DFT results

crystal; symmetry; case; functional; remark; average volume per atom [Å^3/atom]; experimental value
tetragonal ordered Ge₀.₁₂₅Si₀.₈₇₅; P-4m2; -; DFT (PBEsol); -; 20.4; -
MgCdZn2O4; R3m; -; DFT (PBE); -; 13.4; -
trigonal CoI₂; P-3m1; -; r2SCAN+rVV10; doubtful; 29.5; -
orthorhombic FeInO₃; Cmcm; -; PBE+U; -; 12.2; FeInO3 (P63/mmc): volume 11.67 Å³/atom (296 K, diffraction)
zinc-blende GaN; -; -; vdW-DF-cx; -; 11.4; GaN (P63mc): volume 11.52 Å³/atom (diffraction)
Mg2BeZn3Te6; P3m1; -; DFT (PBEsol); -; 28.7; -
4H-Ag; -; ε_biax = +2.4% in the (0001) plane; GFN1-xTB (tight binding); -; 19.3; unstrained Ag (P63/mmc): volume 18.04 Å³/atom (diffraction)
orthorhombic Pt₂TaSi₃; Pmc2₁; -; DFT (r2SCAN); -; 15.3; -
rock-salt SiC; Fm-3m; -; DFT (PBE); -; 8.3; SiC (R3m): volume 10.33 Å³/atom (diffraction)
Ti3MoSi4; Pmmm; -; DFT (r2SCAN); -; 14.4; -
cubic SnPbBa₂O₆; Fm-3m; pressurized to 6 GPa; MACE-MPA-0 (machine-learned potential); -; 14.9; -
hexagonal TiS; P-6m2; +2% strain applied along the [0001] axis; DFT (PBE); -; 15.0; unstrained TiS (R-3m): volume 14.86 Å³/atom (diffraction)